DFT results

Calculations on Ti3O(PO4)3 in P21/m with r2SCAN meta-GGA yield a mean atomic volume of 13 Å³/atom.
Calculations on Tl4GeS4 in Cc, #9 with r2SCAN meta-GGA yield a mean atomic volume of 29 Å³/atom. As measured, Tl4GeS4 (Cc) has a volume of 27.51 Å³/atom (diffraction).
Calculations on IrSbSe4 in C2/m, #12 with r2SCAN meta-GGA yield a mean atomic volume of 25 Å³/atom.
Calculations on NiIn7V8O32 in C2/m with HSE06 hybrid DFT yield a mean atomic volume of 13 Å³/atom.
With r2SCAN meta-GGA, we obtain for antiperovskite Ca3PbO in Pm-3m a mean atomic volume of 23 Å³/atom. Experimentally, Ca3PbO (Pm-3m) has a volume of 22.77 Å³/atom (diffraction).
Calculations on CuAg2PS4 in Pmn21, #31 with HSE06 hybrid DFT yield a mean atomic volume of 20 Å³/atom.
With HSE06 hybrid DFT, we obtain for ordered Ge0.25Si0.75O2 in P3221, #154 a mean atomic volume of 13 Å³/atom.
With r2SCAN+rVV10, we obtain for Ag8Cd4Ge3NbTe12Se4 in Cm, #8 a mean atomic volume of 30 Å³/atom.
Calculations on Cd2Cu2Ba2S5 in C2/m, #12 with r2SCAN meta-GGA yield a mean atomic volume of 23 Å³/atom.
With r2SCAN meta-GGA, we obtain for Ni5ThSi3 in Pnma, #62 a mean atomic volume of 13 Å³/atom.
Calculations on HfNbO4 in I41md with r2SCAN+rVV10 yield a mean atomic volume of 12 Å³/atom.
Calculations on SnHgAg2TeSe3 in P1, #1 with r2SCAN+rVV10 yield a mean atomic volume of 28 Å³/atom.